First-principles data

HSE06 run on hexagonal barium zirconium selenide (P63/mmc) finished: computed Eg^dir = 0.07 eV
HSE06 run on sodium hydroselenide (Pmn21) finished: computed Eg^dir = 3.52 eV
HSE06 run on BiTaO4 (C2/c) finished: computed Eg^dir = 4.36 eV [measured: BiTaO4 (P-1): band gap 2.77 eV (powder, UV-visible diffuse reflectance)]
HSE06 run on RbSbTe2 (R-3m) finished: computed Eg^dir = 1.64 eV
r²SCAN run on dilithium tetrafluoroberyllate (Pnma) finished: computed Eg^dir = 8.03 eV
HSE06 run on Sc2Se2S (Immm) finished: computed Eg^dir = 1.83 eV
HSE06 run on LiPO3 (Cc) finished: computed Eg^dir = 7.69 eV
HSE06 run on Tl3TaS4 (I-43m) finished: computed Eg^dir = 3.27 eV [measured: band gap 2.6 eV]
HSE06+D3 run on antimonous chloride (P63/mmc) finished: computed Eg^dir = 3.90 eV, density = 3.07 g cm⁻³, decomposition energy (negative if stable) = 193 meV atom⁻¹ [measured: SbCl3 (orthorhombic, Pnma): density 3.14 g/cm³ (298 K)]
HSE06 run on orthorhombic barium dichloride finished: computed Eg^dir = 6.30 eV
PBEsol run on Cs4PbF6 (R-3c) finished: computed Eg^dir = 4.62 eV
HSE06 run on Cs3Sc2Cl9 (R-3c) finished: computed Eg^dir = 5.40 eV
HSE06 run on InTeBr (P21/c) finished: computed Eg^dir = 2.52 eV
PBE run on SrGaGeH (P3m1) finished: computed Eg^dir = 0.40 eV
HSE06 run on Rb2Pt (P63/mmc) finished: computed Eg^dir = 2.34 eV
r2SCAN+rVV10 run on half-Heusler ScPtSb (F-43m) finished: computed Eg^dir = 1.15 eV